Q: What does rSCAN give for cubic Mg₂PdPt (Fm-3m, no. 225) (uniaxially strained by +1% along [111])?
A: The density of states within about 0.2 eV of the Fermi level is 0.346 states/eV per atom, the mean Fermi velocity is 8.149 10⁵ m/s, the energy relative to the unstrained cell is 0.881 meV/atom and the uniaxial stress, positive in tension is 1.801 GPa.

Q: What does GGA-PBEsol give for orthorhombic Al₃InSb₄ (Amm2, no. 38) (in the unit cell of GaAl₃Sb₄)?
A: The lowest optical phonon at the zone centre (negative if imaginary) is 24.66 cm⁻¹.

Q: What does PET-MAD-S 1.6 (machine-learned potential) give for A15 Mo₃Pt (Pm-3n, no. 223) (+2% equibiaxial strain in (111), other strain components zero)?
A: The energy relative to the unstrained cell is 17.04 meV/atom and the mean in-plane stress, positive in tension is 8.638 GPa.

Q: What does MACE-MPA-0 (machine-learned potential) give for CsCl-type LiPd?
A: The shear modulus (Hill average) is 31.13 GPa, the Young's modulus (Hill average) is 79.90 GPa, the elastic constant C11 is 84.39 GPa, the elastic constant C12 is 50.02 GPa, the elastic constant C44 is 46.31 GPa and the Poisson's ratio (Hill average) is 0.283.

Task: estimate the MACE-MPA-0 (machine-learned potential) result for orthorhombic Hf₂O₆PbSr (Pmm2, no. 25).
Answer: lowest optical phonon at the zone centre (negative if imaginary) 38.16 cm⁻¹

Q: What does PBE+D3 give for CuPt-ordered AsIn₂P (remark: doubtful: the gap is so narrow that the bands may be crossed or inverted)?
A: The theoretical smallest direct gap is 0.062 eV.

Task: estimate the SevenNet-0 (machine-learned potential) result for trigonal AlAsGaN (P3m1, no. 156) (remark: without LO-TO splitting).
Answer: highest zone-center phonon 600 cm-1

Task: estimate the MACE-MPA-0 (machine-learned potential) result for Ni2Ga (P63/mmc).
Answer: volume 12 Å³/atom

Task: estimate the GFN1-xTB (tight binding) result for trigonal C₆Si₅Sn (P3m1, no. 156) (uniaxially strained by -1% along [1-100]).
Answer: hole mass (harmonic mean over directions) 1.161 m_e, energy relative to the unstrained cell 1.272 meV/atom and uniaxial stress, positive in tension -3.524 GPa

Task: estimate the HSE06@PBE result for hexagonal Ge₃N₈Si₃ (P-6, no. 174).
Answer: theoretical band gap 4.8 eV

Task: estimate the r²SCAN result for a nanosheet of S₃SeZr₂.
Answer: ionization potential 6.5 eV

Q: What does GGA-PBEsol give for rhombohedral PtS₈Sn₃ (R-3m, no. 166) ((0001) biaxial strain, ε = -0.8%)?
A: The lowest optical phonon at the zone centre (negative if imaginary) is 66.08 cm⁻¹.

Task: estimate the r²SCAN result for MgSc2O4 (Fd-3m).
Answer: hole mass (harmonic mean over directions) 1.186 m_e

Q: What does PET-OMat-S (machine-learned potential) give for monoclinic AgAu₃Sb (P2/m, no. 10)?
A: The formation energy is 0.0 eV/atom.

Task: estimate the mBJ result for trigonal CdMg₂Se₆Zn₃ (P3m1, no. 156) ((11-20) biaxial strain, ε = +1%).
Answer: electron effective mass 0.23 m_e

Q: What does r²SCAN give for rhombohedral AlCNbSi (R3m, no. 160) (in the unit cell of VNbCSi)?
A: The density of states within about 0.2 eV of the Fermi level is 0.271 states/eV per atom and the mean Fermi velocity is 6.175 10⁵ m/s.

Q: What does SevenNet-l3i5 (machine-learned potential) give for triclinic HfO₈Zr₃ (P1, no. 1)?
A: The volume is 12 Å³/atom.

Q: What does PET-OMat-S (machine-learned potential) give for monoclinic Au₃Sb₂Sn₂ (Cm, no. 8)?
A: The volume is 24 Å³/atom.

Task: estimate the r²SCAN result for monoclinic MgO₄Zn₃ (Pm, no. 6).
Answer: hole mass (harmonic mean over directions) 0.780 m_e

Q: What does SevenNet-0 (machine-learned potential) give for Ba3Ga3Si2NbO14 (P321)?
A: The volume is 15 Å³/atom.

Experiment gives K2TeBr6 (Fm-3m) a volume of 34.47 Å³/atom (diffraction).
Task: estimate the PET-OMAD-S (machine-learned potential) result for cubic potassium hexabromotellurate.
Answer: volume 33 Å³/atom

Task: estimate the HSE06@PBE result for smithsonite (zinc carbonate) ((0001) biaxial strain, ε = +1.5%).
Answer: theoretical band gap 5.8 eV

Q: What does GGA-PBEsol give for tetragonal HZO (HfZrO₄) (P-4m2, no. 115) ((001) biaxial strain, ε = +1.2%)?
A: The theoretical smallest direct gap is 4.067 eV.

Task: estimate the GGA-PBEsol result for trigonal Se₆Te₂V₃W (P3m1, no. 156).
Answer: density of states within about 0.4 eV of the Fermi level 0.485 states/eV per atom, spin polarisation near the Fermi level -16.43 % and largest spin moment on one atom 0.736 μB